We ran EAM (force field) on Pt2Cu3Al5 (space group P4/mmm, no. 123) (remark: doubtful: it relaxed to a cell whose proportions differ from the given one's by over 8%; without LO-TO splitting) and found that its ω_max(Γ) is 306 1/cm. When SO2 (space group Aea2, no. 41) (+0.8% uniaxial strain along [100]) is calculated with r²SCAN+D3(BJ), the threshold energy for strong absorption (10 per micrometer) is 3.822 eV, the R(589 nm) is 7.888 %, the RI at 589 nm is 1.781, the k (589 nm) is 0.000, the RI at 193 nm is 1.195 and the k (193 nm) is 0.057. When SO2 (Aea2) is measured, the refractive index is 1.48 (film, at 670 nm, 85 K, two-angle laser interferometry). We ran WC on AgCu7 (space group P-6m2, no. 187) (at 12 GPa) and found that its near-Fermi-level density of states (DOS, window half-width ≈ 0.2 eV) is 0.316 states/eV per atom. We ran MACE-MPA-0 (machine-learned potential) on Cu2CdHfSe4 (space group I-42m) (+1% uniaxial strain along [001], other dimensions held) and found that its strain energy per atom is 0.550 meV per atom and its applied uniaxial stress (σ > 0 for tension) is 0.694 GPa.